Computed values

r2SCAN+rVV10 shifted to the HSE06 gap run on Cd3Cl8Mg (No. 166) finished: refractive index extrapolated to infinite wavelength = 1.81, ε_∞ = 3.28, index of refraction at 589 nm = 1.84, optical birefringence (λ → ∞) = 0.040, birefringence (λ = 589 nm) = 0.043, V_d = 40
DFT (r2SCAN) run on Ni2ZnZr2 (No. 71) finished: ρλ along the worst axis = 17.5 ×10⁻¹⁶ Ω m²
DFT (r2SCAN) run on GaIrTi6 (No. 200) finished: magnetic moment = 0.46 μB per atom
r2SCAN+U run on CaMnO3 (No. 74) finished: E_form = -2.53 eV/atom; vs experimental value: CaMnO3 (Pnma): formation enthalpy = -1238 kJ/mol (powder)